DFT-r2SCAN run on ScInAlN₃ (P3m1) finished: theoretical band gap = 2.2 eV
GLLB-SC run on InAlP2 (P-4m2), +2.4% biaxial strain in the (100) plane finished: theoretical band gap = 2.3 eV; vs expt.: Al0.5In0.5P (alloy, F-43m): smallest direct gap 2.69 eV (film, 5 K)
DFT-r2SCAN run on Al3PSb2 (I-4m2) finished: theoretical band gap = 1.2 eV
PW91 run on GaAlN₂ (P4/mmm), -1.5% strain applied along the [110] axis finished: theoretical band gap = 1.1 eV
DFT-PBEsol run on Cd₂SSe (P4̄m2) finished: theoretical band gap = 0.7 eV
GW (G0W0 from PBE) run on cubic BN finished: theoretical band gap = 6.1 eV; vs expt.: band gap 6.2 eV (zincblende, 298 K)
DFT-PBEsol run on zinc-blende ZnS (F-43m), -0.8% biaxial strain in the (001) plane finished: theoretical band gap = 2.1 eV; vs expt.: unstrained ZnS (β, F-43m): band gap 3.6 eV (0 K)
DFT (LDA) run on rock-salt RbF (Fm-3m), at 2 GPa finished: theoretical band gap = 5.8 eV; vs expt.: RbF (rock salt, Fm-3m) at ambient pressure: band gap 10.3 eV (mostly low-temperature values)
GW (G0W0 from PBE) run on SrAlSiH (P3m1) finished: theoretical band gap = 1.0 eV; vs expt.: band gap 0.63 eV (powder, optical absorption)
rVV10 run on antifluorite Na₂S (Fm3̄m) finished: theoretical band gap = 2.3 eV
DFT-HSE06 run on InScN₂ (P4̄m2) finished: theoretical band gap = 2.4 eV
PBE0@PBE run on CdPdF₆ (R3̄), using the CdSnF₆ cell parameters finished: theoretical band gap = 4.5 eV
GW (G0W0 from PBE) run on fluorite CaF₂, -0.5% biaxial strain parallel to (001) finished: theoretical band gap = 10.6 eV; vs expt.: unstrained CaF2 (Fm-3m): band gap 11.8 eV
AM05 run on ZrGeC2 (P3m1), on the lattice of ZrSiC2 finished: theoretical band gap = 1.1 eV
WC run on half-Heusler LuNiSb (F4̄3m) finished: theoretical band gap = 0.2 eV
DFT-PBEsol run on InAlN₂ (P3m1), -1.2% biaxial strain parallel to (101̄0) finished: theoretical band gap = 1.0 eV; vs expt.: Al0.5In0.5N (alloy, wurtzite, P63mc): optical gap 2.56 eV (film, sputtered on sapphire, degenerate n-type 10^20-10^21 cm-3, Burstein-Moss shifted)
r2SCAN+D3(BJ) run on fcc Sr finished: theoretical band gap = 0.0 eV; vs expt.: band gap 0 eV (a metal, no gap)
DFT-PBE run on RuGa (Pm3̄m), using the RuSi cell parameters finished: theoretical band gap = 0.0 eV
DFT (LDA) run on In₂AlAs₃ (I4̄m2) finished: theoretical band gap = 0.3 eV
DFT (LDA) run on K₂CuBr₄ (P4/mmm), using the K₂PdBr₄ cell parameters finished: theoretical band gap = 0.0 eV
DFT-PBE run on HgZnTe₂ (R3m) finished: theoretical band gap = 0.0 eV
HSE06@PBE run on MgZnO₂ (P6̄m2), -2% biaxial strain parallel to (0001) finished: theoretical band gap = 3.2 eV; vs expt.: Mg0.5Zn0.5O (alloy): band gap 4.5 eV (film, metastable solid solution)
DFT-PBEsol run on cubic CsSrCl3 (Pm-3m) finished: theoretical band gap = 5.0 eV
HSE06@PBE run on β-SiC, +3% biaxial strain parallel to (110) finished: theoretical band gap = 2.0 eV; vs expt.: unstrained SiC (3C, F-43m): band gap 2.4 eV (indirect)
HSE06@PBE run on T2-MgAl2C2 (P-3m1), at 8 GPa finished: theoretical band gap = 2.5 eV
HSE06@PBE run on wurtzite AlP (P63mc) finished: theoretical band gap = 2.7 eV; vs expt.: AlP (phase not stated): band gap 2.5 eV (indirect, at low temperature)
DFT (LDA) run on ScPb₃S₄ (Pm3̄m) finished: theoretical band gap = 0.0 eV
PBE0 run on ceria (CeO₂) (Fm3̄m) finished: theoretical band gap = 4.4 eV; vs expt.: band gap 3.19 eV
vdW-DF-cx run on Tl₂NaRhF₆ (Fm3̄m) finished: theoretical band gap = 1.7 eV
WC run on Be2C (Fm-3m), +1.6% biaxial strain in the (001) plane, other dimensions held finished: theoretical band gap = 0.9 eV
PW91 run on BiScInN₃ (I4mm) finished: theoretical band gap = 0.0 eV
AM05 run on AlBN₂ (P3m1), +2.4% biaxial strain parallel to (101̄0) finished: theoretical band gap = 3.7 eV